compound, space group, functional, result, experiment
HfVCo, Imma, "a learned potential, at 300 K with vibrations, on a structure that the potential relaxed and DFT didn't", MLIP atomic volume at 300 K with phonon contributions 14.99 Å^3/atom, -
lanthanum chromium oxide (LaCrO3), "R-3c, #167", r2SCAN+U, max. atomic moment 2.37 Bohr magnetons; volume magnetization μ_0M 0.00 T; energetic preference for ferromagnetism over the lowest-lying alternative ordering -68 meV per magnetic atom, "LaCrO3 (Pnma): ordered moment = 2.8 μB (powder, for Cr, neutron diffraction)"